NaNd(SO4)2 (P-1): calculated and measured properties

### Volume
| source | value | notes |
|---|---|---|
| DFT (r2SCAN) | 12.78 Å³/atom | calculated |
| expt. | 13.00 Å³/atom | diffraction |

### Density
| source | value | notes |
|---|---|---|
| DFT (r2SCAN) | 3.89 g/cm³ | calculated |
| expt. | 3.85 g/cm³ | pycnometry |
| expt. | 3.88 g/cm³ | X-ray density |